Calculated properties

Crystal	Symmetry	System	Theory	Remark	Result	lab value
Ce2O3	P-3m1	-4.5% biaxial strain in the (11-20) plane	rVV10+SOC	-	computed band gap 0.00 eV	unstrained Ce2O3 (P-3m1): band gap = 2.4 eV
MnCoIn	I4mm	-	HSE06	-	net spin moment 1.89 μB/atom	-
HfTiMoCo	No. 99	-	r²SCAN	doubtful	net spin moment 0.12 μB/atom	-
Mg3NbAu4	No. 123	+2% biaxial strain in (001), no Poisson relaxation	PET-OMat-S (machine-learned potential)	-	E_strained − E_unstrained 8.322 meV/atom; half-trace of the in-plane stress tensor (compression negative) 3.553 GPa	-
CuAlBr4	No. 82	cell parameters taken from CuGaBr4	PET-MAD-S 1.6 (machine-learned potential)	-	modulus of rigidity (Hill average) 7.67 GPa; Hill-averaged Young's modulus 18.64 GPa; C11 16.67 GPa; C12 3.74 GPa; C13 10.33 GPa; C33 22.56 GPa	-
NiCu10Al3	No. 156	at 4 GPa	GGA-PBEsol	doubtful	density of electronic states g(E) within roughly 0.4 eV on either side of the Fermi level 0.401 states/eV per atom	-
LuCo	Cmcm	-	GGA-PBEsol	-	atomic volume 17.8 A^3/atom	-
Nb3InN	No. 63	-	r²SCAN	-	ΔHf -0.57 eV per atom	-
C2CdN2Se2	No. 14	-	HSE06+D3(BJ)	-	electron effective mass m* 0.88 m₀	-
ZrV3S5Te3	P3m1	-	r2SCAN+D3(BJ)	-	net spin moment 0.31 μB/atom	-
Zr3Nb3Ir2	Pmm2	on the lattice of Ti3Nb3Ir2	r2SCAN+D3(BJ)-ATM+SOC	-	computed band gap 0.00 eV	-
CdSc2Zr	No. 123	biaxial ε∥ = +1.5%, (001) plane	N12	doubtful	E_strained − E_unstrained 1.805 meV/atom	-
NaSrRhF6	P312	+2.4% biaxial strain in the (0001) plane, other dimensions held	GGA-PBEsol	doubtful	electron effective mass m* 4.59 m₀	-
W2MoSiC4	P3m1	-1% biaxial strain in the (0001) plane	r²SCAN	-	computed band gap 0.00 eV	-
wurtzite LiBr	No. 186	-	optB88-vdW	-	atomic volume 25.8 A^3/atom	LiBr (Fm-3m): volume = 20.81 Å³/atom (diffraction)
Nb4Li3	P6/mmm	-	PET-OMat-S (machine-learned potential)	-	ΔHf 0.38 eV per atom	-
Cu4S	No. 114	-	GGA-PBEsol	-	atomic volume 13.0 A^3/atom	-
TaCd	No. 67	-	MACE-MPA-0 (machine-learned potential)	without LO-TO splitting	top zone-centre optical mode 132 1/cm	-
AgPAsN	No. 5	ordered, space group C2, 36% unlike pairs	GGA-PBEsol	-	atomic volume 17.2 A^3/atom	-
Ag2CuPS4	No. 42	-	GGA-PBEsol	-	atomic volume 19.3 A^3/atom	-
IF5	No. 36	at 4 GPa	r2SCAN+D3(BJ)	-	atomic volume 13.5 A^3/atom	IF5 (C2/c) at ambient pressure: volume = 15.91 Å³/atom (diffraction)
zinc-blende Si0.5Ge0.5	-	-	GGA-PBEsol	-	electron effective mass m* 0.27 m₀	-
Mn3Al2Si	Cmmm	-	GGA-PBEsol	-	bulk modulus 164 GPa	-
SrNiO3	No. 186	biaxial ε∥ = -1.5%, (11-20) plane	GGA-PBEsol	doubtful	electron effective mass m* 1.35 m₀	-